First-principles data

| crystal | space group | case | experiment | theory | result |
|---|---|---|---|---|---|
| CrPmO<sub>3</sub> | No. 62 | - | - | r2SCAN | V/N 11.4 A^3/atom |
| CaSnO3 | R-3 | - | volume 13.29 Å³/atom (diffraction) | B3LYP | V/N 13.7 A^3/atom |
| InMg<sub>2</sub>N | No. 194 | - | - | r2SCAN | bulk modulus K 66 GPa |
| Te<sub>7</sub>O<sub>6</sub>F<sub>30</sub> | No. 2 | (100) surface | - | r2SCAN+rVV10 | ionization energy 10.06 eV |